Simulation summary

orthorhombic Sr<sub>2</sub>AgZn (space group Amm2, #38) was studied in r²SCAN, where its energy of formation equals -0.24 eV per atom. Within LAK, orthorhombic WMo<sub>3</sub> (space group Immm, #71) is found to have a volume of 16.4 Å³ per atom. L1₂-ordered Pd<sub>3</sub>Ag (-2.25% biaxial strain parallel to (001)) was studied in LDA (remark: doubtful), where its mean Fermi velocity equals 3.029 10⁵ m/s. Within HSE06+BSE, trigonal NaBaLaBr<sub>6</sub> (space group P3, #143) (remark: doubtful) is found to have a binding energy of the lowest direct exciton of 1.129 eV, an energy of the lowest bright exciton of 4.190 eV and a refractive index at 589 nm with excitons of 1.986. tetragonal TaV<sub>2</sub>N<sub>3</sub> (space group P4/mmm, #123) was studied in LDA+SOC, where its density of states within about 0.2 eV of the Fermi level equals 0.778 states/eV per atom. hexagonal InGaAlAs<sub>3</sub> (space group P6<sub>3</sub>mc, #186) was studied in r²SCAN, where its energy of formation equals -0.46 eV per atom. tetragonal TaFeRh<sub>2</sub> (space group P4/mmm, #123) was studied in HISS (remark: doubtful: it relaxed to a cell whose proportions differ from the given one's by over 8%), where its lowest optical phonon at the zone centre (negative if imaginary) equals 126.8 cm⁻¹. Experimentally, NaInS2 (rhombohedral layered, R-3m) has a highest zone-centre phonon of 293 cm⁻¹ (film, 300 K, Raman). NaInS2 (space group R3m) was studied in PET-MAD-S 1.6 (machine-learned potential) (remark: without LO-TO splitting), where its top optical phonon equals 293 cm⁻¹.